Calculated properties

When wurtzite BN is calculated with r2SCAN (remark: doubtful: it includes the strain energy of another functional's geometry), the energy of formation is -1.34 eV per atom. When it is measured, the formation enthalpy is -263.2 kJ/mol (powder, 298.15 K, fluorine bomb calorimetry).
We ran PBEsol+D3(BJ) on S on the P site in zinc blende GaP (F-43m) (1 of 16 replaced) and found that its calculated widest gap near the Fermi level is 1.287 eV and its calculated gap between filled and empty levels is 0.000 eV. In the lab, GaP (F-43m) shows a band gap of 2.24 eV (p-type).
When a TiNbCN(110) slab (P4/mmm) (6.5 Å thin film) is calculated with r2SCAN, the calculated band gap is 0.00 eV.
When ZnCdP₂O₇ (C2) is calculated with PBE, the density is 4.445 g/cm³, the mean distance to the nearest neighbour is 1.657 Å, the lattice constant a is 6.741 Å, the lattice constant b is 8.681 Å, the lattice constant c is 4.590 Å and the β of the conventional cell is 101.9 °.
When Ga substituting for Si (site 2 of 3) in Ti4AlSi3 (Pm) (16.7% Ga) is calculated with r2SCAN, the lattice constant a is 5.083 Å, the lattice constant b is 3.657 Å, the lattice constant c is 6.660 Å, the mean distance from the doped site to its 9 nearest neighbours is 2.624 Å and the change in volume per atom is 1.335 %.
We ran PBEsol+D3(BJ) on the (110) surface of Al (Fm-3m) (12.8 Å film) (remark: doubtful) and found that its density of states within about 0.2 eV of the Fermi level is 0.433 states/eV per atom.
We ran LDA on La on the Ba site in BaTe₂O₆ (P2₁/m) (1 of 4 replaced) and found that its calculated widest gap near the Fermi level is 1.524 eV and its calculated gap between filled and empty levels is 0.000 eV.
We ran PET-MAD-S 1.6 (machine-learned potential) on Al5Sb2PAs2 (Cm) and found that its bulk modulus is 61 GPa.
We ran PBE on a full-Heusler TiFe₂Sn(110) slab (6.3 Å thin film) (remark: doubtful) and found that its surface energy is 1.98 J/m².
We ran PBEsol on the (100) surface of Zn2SeTe (Pmn21) (4.1 Å film) and found that its surface energy is 0.27 J/m².
When SnSi₇Ge₇C (R3m) is calculated with LDA, the calculated band gap is 0.00 eV.
We ran PET-OMAD-S (machine-learned potential) on TiW (Cmmm) and found that its volume is 15.6 Å³ per atom.
When EuGeN₂ (P3m1) is calculated with PBEsol, the lattice constant a is 3.472 Å, the lattice constant c is 5.885 Å, the density is 6.827 g/cm³, the mean distance to the nearest neighbour is 1.988 Å and the shortest distance between two atoms is 1.809 Å.
When ordered InP₀.₅As₀.₅ (P-4m2) is calculated with LDA, the calculated gap between filled and empty levels is 0.052 eV.
We ran LDA on Sc2TiSiO7 (Cm) (remark: doubtful) and found that its mean electron mass is 4.16 electron masses.
We ran LDA on ordered Sn₀.₁₂₅Ge₀.₁₂₅Si₀.₇₅ (Cm) and found that its volume is 21.2 Å³ per atom.